Computed values

At the optB86b-vdW level, ZnTe [No. 216] (-1.2% biaxial strain in the (001) plane) shows an electron effective mass of 0.08 m_e. Measurements on unstrained ZnTe (F-43m) find an electron mass of 0.13 m_e. According to WC, ordered Cd<sub>0.5</sub>Zn<sub>0.5</sub>O [No. 141] has a calculated band gap of 0.00 eV. According to PET-OMat-S (machine-learned potential), WMoSi [No. 216] (on the lattice of WRuSi) (remark: without LO-TO splitting) has a highest zone-center phonon of 291 cm-1. At the r²SCAN level, IrAl<sub>3</sub> [No. 194] (-1.5% biaxial strain in the (0001) plane) shows a calculated band gap of 0.00 eV. According to SCAN, zinc-blende Sn<sub>0.5</sub>Ge<sub>0.5</sub> (+3% biaxial strain in the (001) plane, other dimensions held) has a density of states within about 0.2 eV of the Fermi level of 0.062 states/eV per atom. According to PET-OMAD-S (machine-learned potential), LiBaAs [P63/mmc] has a bulk modulus of 36 GPa. According to vdW-DF-cx, AuAgLi<sub>2</sub> [No. 225] has a volume of 15.0 Å³/atom. According to PBEsol, TaGa<sub>3</sub> [No. 139] (-1.2% biaxial strain in the (001) plane) (remark: doubtful) has a Drude plasma energy (mean over directions) of 2.779 eV, a resistivity times mean free path, ρλ (mean over directions) of 34.75 10⁻¹⁶ Ω m² and a resistivity times mean free path, ρλ (along c) of 27.90 10⁻¹⁶ Ω m². According to LAK, BaAuSF [P4/nmm] has a calculated band gap of 0.96 eV. At the PBE level, ordered Ta<sub>0.75</sub>Nb<sub>0.25</sub>C [No. 123] shows a volume of 11.2 Å³/atom. At the Stillinger-Weber (force field) level, Cd2HgSeTe2 [I-4m2] (remark: without LO-TO splitting) shows a highest zone-center phonon of 239 cm-1. According to PBE, zinc-blende CdS has a volume of 25.9 Å³/atom. When it is measured, the volume is 24.81 Å³/atom (diffraction). At the HSE06@PBE level, InAlN2 [P3m1] (+0.8% biaxial strain in the (0001) plane) shows a calculated band gap of 2.05 eV. As measured, Al0.5In0.5N (alloy, wurtzite, P63mc) has an optical gap of 2.56 eV (film, sputtered on sapphire, degenerate n-type 10^20-10^21 cm-3, Burstein-Moss shifted). At the LDA level, CaNi<sub>2</sub>P<sub>2</sub> [No. 139] shows a formation energy of -0.99 eV/atom. At the PBEsol level, ordered In<sub>0.5</sub>Ga<sub>0.5</sub>N [No. 166] (on the lattice of ScGaN2) shows an electron effective mass of 0.29 m_e. According to PET-OMAD-S (machine-learned potential), YNiSb [F-43m] (+1.2% biaxial strain in the (001) plane) has a volume of 20.9 Å³/atom. When unstrained YNiSb (F-43m) is measured, the volume is 20.96 Å³/atom (diffraction).